{"compound": "TiRhAs", "space_group": "Pnma", "system": "scandium at the titanium position, 1 in 8", "method": "DFT (r2SCAN)", "lattice constant a [Å]": 6.381, "lattice constant b [Å]": 3.828, "lattice constant c [Å]": 7.421, "mean distance from the doped site to its 15 nearest neighbours [Å]": 2.996, "change in volume per atom [%]": 1.116}
{"compound": "Co2AgAl4", "space_group": "R3m", "method": "DFT (PBEsol)", "lattice constant a [Å]": 2.783, "lattice constant c [Å]": 43.61}
{"compound": "MgAg2SiSSe3", "space_group": "Cm", "system": "cadmium at the silver position, 1 in 8", "method": "DFT (r2SCAN)", "lattice constant a [Å]": 8.032, "lattice constant b [Å]": 8.178, "lattice constant c [Å]": 7.184, "mean distance from the doped site to its 4 nearest neighbours [Å]": 2.641, "change in volume per atom [%]": 1.457}
{"compound": "Si5C", "space_group": "P2/m", "method": "DFT (r2SCAN)", "lattice constant a [Å]": 6.275, "lattice constant b [Å]": 3.573, "lattice constant c [Å]": 8.847}
{"compound": "RbLiO", "space_group": "Pnma", "method": "hybrid DFT (HSE06)", "lattice constant a [Å]": 6.526, "lattice constant b [Å]": 3.497, "lattice constant c [Å]": 8.950, "measured": "a = 6.568, b = 3.518, c = 8.888 Å (diffraction, on the paper's own axes)"}
{"compound": "KAu3Sn3", "space_group": "Pmmn", "method": "DFT (r2SCAN)", "lattice constant a [Å]": 4.663, "lattice constant b [Å]": 7.783, "lattice constant c [Å]": 9.391, "density [g/cm³]": 9.608, "mean distance to the nearest neighbour [Å]": 2.893, "shortest distance between two atoms [Å]": 2.775, "measured": "a = 4.661, b = 7.659, c = 9.271 Å (293 K, diffraction, on the paper's own axes)"}
{"compound": "In2AlAs3", "space_group": "Cm", "method": "DFT (r2SCAN)", "lattice constant a [Å]": 7.292, "lattice constant b [Å]": 12.64, "lattice constant c [Å]": 4.207}
{"compound": "InSiTe3", "space_group": "P-31m", "system": "lutetium at the indium position, 1 in 6", "method": "rVV10", "lattice constant a [Å]": 7.223, "lattice constant c [Å]": 7.188, "mean distance from the doped site to its 6 nearest neighbours [Å]": 3.075, "change in volume per atom [%]": 0.475}
{"compound": "Pt5Cu7", "space_group": "P3m1", "system": "gallium at the platinum position (site 2 of 5), 6.67% Ga", "method": "DFT (r2SCAN)", "lattice constant a [Å]": 2.687, "lattice constant c [Å]": 25.52, "mean distance from the doped site to its 12 nearest neighbours [Å]": 2.662, "change in volume per atom [%]": -0.226}
{"compound": "InGa2BAs4", "space_group": "R3m", "system": "zinc at the indium position, 1 in 4", "method": "DFT (r2SCAN)", "lattice constant a [Å]": 3.900, "lattice constant c [Å]": 39.02, "mean distance from the doped site to its 4 nearest neighbours [Å]": 2.402, "change in volume per atom [%]": -2.172}
{"compound": "TiGeO4", "space_group": "Cmmm", "method": "hybrid DFT (HSE06)", "lattice constant a [Å]": 6.371, "lattice constant b [Å]": 6.405, "lattice constant c [Å]": 2.891, "density [g/cm³]": 5.195, "mean distance to the nearest neighbour [Å]": 1.904, "mean distance from Ti to its 6 nearest neighbours [Å]": 1.944}
{"compound": "BC8 Si", "system": "nickel on a lattice site, 1 in 64", "method": "DFT (r2SCAN)", "lattice constant a [Å]": 6.623, "mean distance from the doped site to its 4 nearest neighbours [Å]": 2.270, "change in volume per atom [%]": -1.081}
{"compound": "IrAl3", "space_group": "Pnma", "system": "germanium at the aluminum position (site 1 of 2), 1 in 24", "method": "DFT (PBEsol)", "lattice constant a [Å]": 7.033, "lattice constant b [Å]": 7.622, "lattice constant c [Å]": 4.737, "mean distance from the doped site to its 3 nearest neighbours [Å]": 2.593, "change in volume per atom [%]": 0.382}
{"compound": "rock salt InP", "system": "hafnium at the indium position, 6.25% Hf", "method": "DFT (r2SCAN)", "lattice constant a [Å]": 5.490, "mean distance from the doped site to its 6 nearest neighbours [Å]": 2.671, "change in volume per atom [%]": -0.274}
{"compound": "Ag3Al", "space_group": "C2/c", "system": "palladium at the silver position (next to 8 Ag and 4 Al), 1 in 24", "method": "DFT (r2SCAN)", "lattice constant a [Å]": 10.02, "lattice constant b [Å]": 5.642, "lattice constant c [Å]": 5.069, "mean distance from the doped site to its 12 nearest neighbours [Å]": 2.849, "change in volume per atom [%]": -0.612}
{"compound": "Hg2SnSiAs4", "space_group": "I-4", "system": "lithium at the mercury position (site 2 of 2), 1 in 8", "method": "DFT (r2SCAN)", "lattice constant a [Å]": 6.002, "lattice constant c [Å]": 11.49, "mean distance from the doped site to its 4 nearest neighbours [Å]": 2.521, "change in volume per atom [%]": -1.441}